Ba₄PtPd in #12 was studied in LDA+U, where its density of states within about 0.2 eV of the Fermi level equals 0.460 states/eV per atom.
Cs₂K₂ZnBi₂ in #166 was studied in LDA, where its volume equals 44.5 Å³/atom.
Within N12, MgZnSi₂Sb₂P₂ in #5 is found to have a formation energy of -0.06 eV/atom.
InGa5Se5S in Cm (at 1 GPa) was studied in r²SCAN+D3(BJ), where its lattice constant a equals 15.91 Å, its lattice constant b equals 3.751 Å, its lattice constant c equals 11.72 Å, its density equals 5.128 g/cm³, its mean distance to the nearest neighbour equals 2.423 Å and its shortest distance from Se to its first shell of neighbours equals 2.440 Å.
In the lab, Cs2LiScCl6 (R-3m) shows a volume of 27.66 Å³/atom (diffraction). Within r²SCAN-L, Cs₂LiScCl₆ in #164 is found to have a volume of 27.6 Å³/atom.
Within PBEsol, Ca3Mg3Ag2Au4 in Cm is found to have a density of states within about 0.4 eV of the Fermi level of 0.448 states/eV per atom, a shear modulus (Hill average) of 21.42 GPa, a Young's modulus (Hill average) of 54.72 GPa, a highest zone-centre vibration of the computed cell of 263.1 cm⁻¹, an energy of mixing from CaMgAu2 and CaMgAg2 in the R-3m structure of -10.06 meV/atom and a Poisson's ratio (Hill average) of 0.277.
NaPSSe2 in Immm was studied in r2SCAN (remark: doubtful), where its hole mass (harmonic mean over directions) equals 0.795 m_e.
Within HSE06, TiHfSb in #139 is found to have a computed band gap of 0.00 eV.
Within SevenNet-l3i5 (machine-learned potential), CaZnSi in #109 is found to have a shear modulus (Hill average) of 26.09 GPa, a Young's modulus (Hill average) of 68.32 GPa, an elastic constant C11 of 95.21 GPa, an elastic constant C12 of 33.51 GPa, an elastic constant C13 of 43.26 GPa and an elastic constant C33 of 110.2 GPa.
Experiment gives unstrained RbFeSe2 (C2/c) an ordered moment of 2.66 μB (powder, for Fe, neutron diffraction). RbFeSe₂ in #15 (-0.8% isotropic strain within the (010) plane) was studied in r²SCAN+rVV10, where its largest spin moment on one atom equals 3.471 μB.
Within HSE06, W3TiRh2 in Fmm2 is found to have a density of states within about 0.2 eV of the Fermi level of 0.614 states/eV per atom.
Within r2SCAN, In₃AlAs₂Sb₂ in #156 (external pressure of 4 GPa) is found to have a volume of 28.3 Å³/atom.
Within HLE16, Mg₆SeS₅ in #189 is found to have a mean electron effective mass of 0.26 m_e.
Within HSE06, AgHg₂GaSeS₃ in #8 is found to have a formation energy of -0.44 eV/atom.
Mg₃SSeTe in #44 was studied in PBEsol, where its bulk modulus equals 46 GPa.
KTlSr₂Br₆ in #146 was studied in B3PW91, where its computed smallest direct gap equals 5.643 eV.
Sr₇CaAs₄ in #160 (in the unit cell of Sr₇CaP₄) was studied in PBEsol, where its density of states within about 0.4 eV of the Fermi level equals 0.564 states/eV per atom.
Within LDA, TeAsI in #186 (remark: without LO-TO splitting) is found to have a highest zone-center phonon frequency of 224 cm-1.
Within r2SCAN, Cs₄SeS₅ in #8 (in the unit cell of Fr₄SeS₅) is found to have a static dielectric constant of 7.6.
Within r2SCAN, LaY₃Pd₄O₁₀ in #6 (ε_biax = +2.4% in the (001) plane, all other strains zero) (remark: without LO-TO splitting) is found to have a highest zone-center phonon frequency of 569 cm-1.
CdAs₂ in #98 (external pressure of 3 GPa) was studied in PET-OMAD-S (machine-learned potential), where its elastic constant C44 equals 31.91 GPa and its Poisson's ratio (Hill average) equals 0.355.
Within HSE06, ZrTiTa₄Mo₆ in #12 is found to have a computed band gap of 0.00 eV.
Within PET-MAD-S 1.6 (machine-learned potential), Mg₆S₂Te₃Se in #8 is found to have a lowest optical phonon at the zone centre (negative if imaginary) of 39.99 cm⁻¹.
RuPt₂ in #71 was studied in r²SCAN+rVV10, where its density of states within about 0.2 eV of the Fermi level equals 1.470 states/eV per atom and its mean Fermi velocity equals 3.640 10⁵ m/s.